First-principles data

## Ge5C in P-3m1
HSE06 hybrid DFT results
theoretical largest E_g near the Fermi energy: 0.232 eV
theoretical HOMO-LUMO energy gap ΔE_HL: 0.232 eV

## Ta-Rh-Ga-Al compound Ta2Rh2GaAl in No. 38
optB88-vdW results
electronic density of states near the Fermi level (within about 0.4 eV): 0.502 states/eV per atom

## mercury thallium tin iodide HgTl2SnI4 in No. 12, (0 1 0) facet, slab thickness = 7.0 Å
DFT (PBEsol) results
CBM depth below vacuum: 3.94 eV

## Hf-Sn compound Hf2Sn, slab model of the (001) surface, approximately 14 Å thick, with Nb on the outermost Hf sites
DFT-LDA results
work function: 3.99 eV

## Ta-Ti-Al compound TaTiAl2 in No. 123
r²SCAN+SOC results
electronic density of states near the Fermi level (within about 0.4 eV): 0.601 states/eV per atom

## mcbirneyite (Cu3V2O8), C replacing O (site 2 of 4), 1-in-16 replacement
r2SCAN meta-GGA results
substitutional energy: 4.68 eV

## Zn3V2O8 in Cmce, Sn substituting for V, 1 in 4
HSE06 hybrid DFT results
substitutional energy: 6.45 eV

## GeSi5C5Sn in No. 143, As replacing C (site 2 of 3), 1-in-30 replacement
WC results
theoretical largest E_g near the Fermi energy: 1.505 eV
theoretical HOMO-LUMO energy gap ΔE_HL: 0.000 eV

## mercury zinc sulfide HgZn2S3, slab model of the (11-20) surface, approximately 8 Å thick, indexed in the ordered unit cell, with Te on the outermost S sites
r2SCAN meta-GGA results
theoretical direct gap E_g,dir: 2.025 eV

## magnesium tin mercury telluride MgSn2HgTe4 in No. 10, neutral Sn vacancy (site 2 of 2), 32 atoms/cell
HSE06 hybrid DFT results
electronic density of states near the Fermi level (within about 0.4 eV): 0.205 states/eV per atom

## Y2SSeH2 (11-20) in No. 164, slab thickness = 5.6 Å
SG4 results
theoretical electronic band gap: 1.64 eV

## Rh-Pd compound RhPd5 in No. 65
optB88-vdW results
electronic density of states near the Fermi level (within about 0.2 eV): 2.042 states/eV per atom

## alpha-RbN3, Sr replacing Rb, 1-in-8 replacement
HSE06 hybrid DFT results
theoretical largest E_g near the Fermi energy: 4.952 eV
theoretical HOMO-LUMO energy gap ΔE_HL: 0.000 eV

## ZnGeP2 in No. 5
AFQMC results
atomization energy per atom: 3.330 eV per atom

## Mg-Zr-Ag compound Mg4ZrAg5 in No. 123
DFT (PBEsol) results
lowest zone-center optical phonon frequency (negative if imaginary): 50.54 cm-1

## beta-AgAlO2, H replacing O (2-fold site), 1-in-16 replacement
TASK results
theoretical largest E_g near the Fermi energy: 2.088 eV
theoretical HOMO-LUMO energy gap ΔE_HL: 0.000 eV
measured: undoped AgAlO2 (Pna21): band gap 2.83 eV

## bismuth selenide Bi2Se3 in No. 167, (0001) facet, slab thickness = 13.0 Å
r2SCAN meta-GGA results
ionization potential (IP): 4.92 eV

## hafnium tin selenide Hf2SnSe6 in No. 12
rVV10 results
electronic density of states near the Fermi level (within about 0.4 eV): 0.198 states/eV per atom

## lanthanum yttrium antimonide La3YSb4 in No. 65
MVS results
electronic density of states near the Fermi level (within about 0.4 eV): 0.081 states/eV per atom

## Ca-Nb-Ru compound CaNb2Ru3 in No. 123
HSE12s results
electronic density of states near the Fermi level (within about 0.4 eV): 0.377 states/eV per atom

## InGa3P3Sb (11-20) in No. 156, slab thickness = 6.0 Å
DFT (PBEsol) results
surface energy: 0.60 J m-2

## Co-Ni-Ag-Al compound Co3NiAg2Al6 in No. 107
PBEsol+SOC results
theoretical electronic band gap: 0.00 eV

## Sr-Mg-Ga compound SrMg4Ga2 in No. 65
HSE06 hybrid DFT results
electronic density of states near the Fermi level (within about 0.4 eV): 0.334 states/eV per atom

## yttrium iron silicide Y2Fe3Si in No. 194
HSE06 hybrid DFT results
electronic density of states near the Fermi level (within about 0.4 eV): 0.448 states/eV per atom
spin polarisation near the Fermi level: -62.58 %
maximum spin magnetic moment on a single atom: 2.820 Bohr magnetons